DFT results

When L12-ordered Au₃Cu (+1% (110) biaxial strain) is calculated with EAM (force field), the average volume per atom is 15.4 A^3/atom. As measured, unstrained Au3Cu (Pm-3m) has a volume of 15.76 Å³/atom (diffraction).
We ran DD-RSH-CAM on pyrochlore Lu2Ti2O7 (Fd-3m) (-1% uniaxial strain along [001]) and found that its calculated band gap E_g is 5.45 eV.